Calculated properties

crystal; symmetry; system; method; remark; calculated minimum vertical band gap [eV]; lab value
monoclinic La₂ScInO₆ (010); #14; 5.7 Å film; hybrid DFT (HSE06); -; 4.253; -
anti-CdCl2-type Cs2O; R-3m; -; PBE0@PBE; -; 3.567; smallest direct gap = 2.2 eV (powder, 4.2 K, optical absorption)
tetragonal In₂AlN₃ (100); #119; 10.1 Å film; DFT (PBEsol); -; 0.672; -
orthorhombic CaSnO₃; -; -; DFT (r2SCAN); -; 3.368; -
monoclinic Al₅P₂As₃ (100); #5; 4.4 Å film; HISS+SOC; -; 0.879; -
16H polytype of CdI₂; #186; two-dimensional (2D) nanosheet, 3 layers; r2SCAN+rVV10; -; 2.962; CdI2 (4-layer polytype, P-3m1): smallest direct gap = 3.6 eV (film, 150 nm, 295 K, optical absorption)
scheelite-type KTcO4; I41/a; (001) surface, 6.3 Å film; hybrid DFT (HSE06); -; 4.893; -
hexagonal YScCSe (11-20); #186; 3.6 Å film; hybrid DFT (HSE06); -; 2.105; -
tetragonal Si₇C (100); #121; 12.9 Å film; hybrid DFT (HSE06); -; 0.411; -
FeAsSe; P21/c; -; HISS; -; 1.413; band gap = 0.6 eV (arsenopyrite type, ceramic, thermal gap, from resistivity at 600-900 K, resistivity vs temperature)
rhombohedral Bi₂Se₂Te; #160; two-dimensional (2D) nanosheet, 3 layers; r2SCAN+rVV10; -; 0.263; bulk Bi2Se2Te (alloy, R-3m): band gap = 0.25 eV (ARPES at 10-80 K)
rhombohedral BeZn₄S₅ (11-20); #160; 3.7 Å film; DFT (PBEsol); -; 3.133; -
TlAlPo2; I4/mcm; -; hybrid DFT (HSE06); -; 0.431; -
SrZnO2; Pnma; (010) surface, 8.3 Å film; HSE12; -; 3.396; SrZnO2 (Pnma): band gap = 3.95 eV (nanostructure, optical absorption edge)
inverse perovskite Ba₃GeO (100); #62; 15.1 Å film; hybrid DFT (HSE06); -; 0.253; Ba3GeO (Pnma): optical gap = 0.58 eV (at an unstated temperature, by diffuse reflectance, on a polycrystal)
monoclinic Mg₂GaGe (010); #11; 4.0 Å film; hybrid DFT (HSE06); -; 0.720; -
triclinic ReSeTe; #2; two-dimensional (2D) nanosheet, 1 layer; HSE06+D3; -; 1.828; -
tetragonal Cu₂MoSe₄; #121; two-dimensional (2D) nanosheet, 3 layers; hybrid DFT (HSE06); -; 1.994; -
orthorhombic Bi₄S₃Se₃ (010); #26; 11.5 Å film; BEEF-vdW; -; 1.574; -
cubic HgF₂ (110); #225; 15.7 Å film; hybrid DFT (HSE06); -; 2.817; -
orthorhombic Te (010); #19; 8.5 Å film; HISS+SOC; -; 0.997; bulk Te (P3121): band gap = 0.33 eV
monoclinic KNaZnSe₂ (001); #15; 8.1 Å film; DFT (PBEsol); -; 1.921; -
AlNbO4; P21212; (010) surface, 9.9 Å film; DFT (r2SCAN); -; 2.768; -
monoclinic AuCuSeS₃ (001); #11; 15.3 Å film; DFT (r2SCAN); -; 1.053; -
Sr2ScSbO6; P21/c; (010) surface, 8.5 Å film; DFT (r2SCAN); -; 2.703; -
trigonal SrMg₂F₆ (11-20); #162; 10.5 Å film; hybrid DFT (HSE06); -; 8.189; -
monoclinic PbGe₂F₆ (010); #12; 6.9 Å film; hybrid DFT (HSE06); doubtful: the cells may differ in a second way, such as a distortion that only some of them made, so their differences needn't come from the stated change; 5.702; -
orthorhombic AuGaSe₂ (010); #33; 4.3 Å film; DFT (PBEsol); -; 1.743; -
ZrBrCl; R3m; sheet, 2 layers; BEEF-vdW; -; 1.105; -
monoclinic Hf₂Zr₂SnS₁₀; #12; two-dimensional (2D) nanosheet, 2 layers; TM; -; 1.460; -
monoclinic TiSnS₃Se; #6; two-dimensional (2D) nanosheet, 1 layer; HSE06+D3; -; 1.239; -
UCdO4; Cmmm; (010) surface, 10.6 Å film; HSEsol; -; 3.797; -